Simulation summary

At the optB88-vdW level, chalcopyrite silver aluminium diselenide shows a lattice constant a of 6.035 Å and a lattice constant c of 11.018 Å. Experiment gives AgAlSe2 (I-42d) a = 5.95, c = 10.71 Å (experiment).
According to HSE06+D3, BRe$_{3}$ in #63 has a lattice constant a of 2.858 Å, a lattice constant b of 9.236 Å and a lattice constant c of 7.193 Å. As measured, BRe3 (Cmcm) has a = 2.89, b = 9.313, c = 7.258 Å (diffraction, on the paper's own axes).